Crystal, Symmetry, Case, Functional, Remark, Volume [Å³ per atom], lab value
wolframite nickel tungsten oxide, -, -2% (001) biaxial strain, SevenNet-0 (machine-learned potential), not the ground state, 11.0, unstrained NiWO4 (P2/c): volume 10.65 Å³/atom (diffraction)
Mo₂NbRu₂Cu, P4mm, -, HSE06 hybrid DFT, -, 14.6, -
Sc₃Zr, Pmm2, -, PET-OMAD-S (machine-learned potential), -, 23.1, -
Fr₂KYBr₆, Fm3̄m, -, PET-MAD-S 1.6 (machine-learned potential), -, 41.5, -
Ti2Pt2PbSi, P-4m2, -, HSE12s, -, 18.4, -
InAl₂As₃, Imm2, -2.4% (001) biaxial strain, GFN1-xTB (tight binding), -, 22.4, -
Hf₃Te₂, I4/mmm, uniaxial strain ε = +1.5% along [100], r²SCAN+D3(BJ), -, 24.8, -
MgAu₂AgAl₂, P3̄m1, -, OFR2, -, 16.5, -
Pd₉MgZn₂, P3̄m1, -, GGA-PBEsol, -, 14.4, -
Al₂TaC₃, P3̄m1, -1% (101̄0) biaxial strain, HSE06 hybrid DFT, -, 10.1, -
CaVZnF6, P312, -, MACE-MPA-0 (machine-learned potential), -, 13.9, -
Co2N, Pnnm, +0.8% biaxial strain in the (001) plane, mBEEF, -, 8.8, unstrained Co2N (Pnnm): volume 9.52 Å³/atom (diffraction)